Computed values

crystal	symmetry	case	method	result	experimental value
orthorhombic perovskite CaHfO3	-	-	r²SCAN	formation energy -3.65 eV per atom	formation enthalpy -433 kcal/mol (298 K)
A15 Mo3Ir	-	-	r²SCAN+DMFT at 600 K with a fixed double counting, paramagnetic	paramagnet's gap by DMFT 0.0 eV; mass enhancement by DMFT 1.10; electronic heat capacity coefficient γ by DMFT, per formula unit 11.4 mJ/(mol K²); instantaneous local moment by DMFT 1.754 μB; lasting local moment by DMFT 0.11 μB	band gap 0 eV (a metal, no gap)
Zr2Ir	#140	double counting: fixed, bands: pbesol, kelvin: 600	PBEsol+DMFT at 600 K with a fixed double counting	magnetic ions' share of the states at the poorer edge of the gap by DMFT, taken as 0 if there is no gap or a wide band sets it 0.00 %	-
ErOI	#129	-	r²SCAN+rVV10	formation energy -3.07 eV per atom	-
Fe13Ge2	C2/m	-	r²SCAN	shear modulus 78 GPa; Young's modulus 202 GPa	-
MnFeB	#12	-	r²SCAN	magnetic moment 0.00 μB per atom	-
AlTeI	#58	-	diffusion Monte Carlo on cohesion (with LDA's fixed nodes)	cohesive energy by diffusion Monte Carlo 3.14 eV per atom	-
Cr5B2P	I4/mcm	-	r²SCAN	density 6.45 g/cm³; energy above competing phases 11 meV/atom; cohesive energy 4.50 eV/atom; states at Fermi level 0.65 per eV per atom	-
Te	P3121	-	r²SCAN	bulk modulus 16 GPa	bulk modulus 23.02 GPa (hexagonal)
Cu2ZnSiTe4	I-4	-	r²SCAN+rVV10	density 5.80 g/cm³; energy above competing phases 8 meV/atom; cohesive energy 3.31 eV/atom	Cu2ZnSiTe4 (stannite, I-42m): density 5.77 g/cm³ (300 K, X-ray)
LiScO2	#141	-	r²SCAN	formation energy -3.25 eV per atom	-
ThNi5P2	Immm	-	r²SCAN	bulk modulus 184 GPa	-
K2ZnTe2	Ibam	-	r²SCAN+rVV10	magnetic moment 0.00 μB per atom	-
SrS2	#140	-	r²SCAN+rVV10	volume 23.6 Å³ per atom	-
rock-salt KCl	Fm-3m	-	HSE	calculated least direct gap 6.50 eV	band gap 8.7 eV
Nb2Cr2C3	P4/mmm	-	r²SCAN	largest atomic moment 2.39 μB; magnetisation 0.00 T; size of the spin polarisation at Fermi level 0.00 %; lead of parallel spins over the best other order -215 meV per magnetic atom	-
LiI	P63mc	-	the RPA on a second structure type (on r²SCAN's orbitals)	relative energy of the rock-salt form by the RPA 16 meV per atom	-
CuCrS2	R3m	-	PBE0	calculated band gap 2.39 eV	CuCrS2 (R3m): band gap 0.83 eV (nanostructure, UV-vis-NIR absorption)
YIrSn	#62	-	r²SCAN	shear modulus 37 GPa; Young's modulus 102 GPa	-
K3VO4	#42	nonmagnetic calculation	HSE	calculated least direct gap 5.59 eV; density 2.68 g/cm³	-
MnRhBi3	Cmmm	-	r²SCAN	largest atomic moment 4.24 μB; magnetisation 0.00 T; size of the spin polarisation at Fermi level 0.00 %; lead of parallel spins over the best other order -25 meV per magnetic atom	-
double perovskite Ca2NiOsO6	-	-	r²SCAN	formation energy -2.09 eV per atom	-
Ca2TeO5	C2/c	-	the RPA on the volume (on r²SCAN's orbitals)	volume by the RPA 13.25 Å³ per atom	-
(001)-oriented Hg2P2O7·2H2O surface	#2	-	r²SCAN+rVV10	surface energy 0.45 J/m²	-
(010)-oriented Hf3Bi2Sb surface	#63	-	r²SCAN+rVV10	surface energy 0.93 J/m²	-
Mn3Fe	#47	-	r²SCAN	shear modulus 55 GPa; Young's modulus 136 GPa	-
LiSnS2	R-3m	(21-34) surface	r²SCAN+rVV10	surface energy 0.32 J/m²	-
K2GeOS2	#12	-	r²SCAN	magnetic moment 0.00 μB per atom	-
KIrF6	R-3	-	r²SCAN	largest atomic moment 0.90 μB; magnetisation 0.00 T; lead of parallel spins over the best other order -2 meV per magnetic atom	-
BaI2·2H2O	#15	-	HSE	calculated band gap 4.81 eV	-
NiRhAs	#129	-	r²SCAN	shear modulus 72 GPa; Young's modulus 193 GPa	-
TiNiPt6	#123	-	r²SCAN	shear modulus 102 GPa; Young's modulus 270 GPa	-